HSE gives ScAgBa<sub>2</sub>O<sub>4</sub> (P4/mmm, #123) a calculated minimum direct energy gap of 3.30 eV and a calculated band gap including spin-orbit coupling of 3.11 eV.
HSE gives Cs<sub>2</sub>GeCl<sub>4</sub> (P2<sub>1</sub>2<sub>1</sub>2, #18) a calculated minimum direct energy gap of 4.76 eV and a calculated band gap including spin-orbit coupling of 4.33 eV.
r²SCAN predicts that Sr2NiO4 (Pnma) has a calculated minimum direct energy gap of 0.25 eV.
HSE predicts that Ga<sub>7</sub>As<sub>5</sub>Se<sub>3</sub> (P2<sub>1</sub>3, #198) has a calculated minimum direct energy gap of 1.56 eV.
HSE gives Mg3CdS4 (P-43m) a calculated minimum direct energy gap of 3.77 eV and a calculated band gap including spin-orbit coupling of 3.74 eV.
HSE predicts that ordered Ga<sub>0.5</sub>Al<sub>1.5</sub>O<sub>3</sub> (Cm, #8) has a calculated minimum direct energy gap of 5.90 eV, a calculated band gap including spin-orbit coupling of 5.72 eV, a crystal density of 4.27 g/cm^3 and a formation energy with respect to competing phases of 16 meV/atom. Measurements on Ga0.5Al1.5O3 (alloy, R-3c) find a band gap of 7.88 eV (film, XPS energy-loss onset).
HSE gives K2NiF4-type Ca2SiO4 (I4/mmm) a calculated minimum direct energy gap of 6.95 eV.
r²SCAN+rVV10 gives InAgBa<sub>2</sub>Te<sub>4</sub> (I-42m, #121) a calculated minimum direct energy gap of 1.49 eV.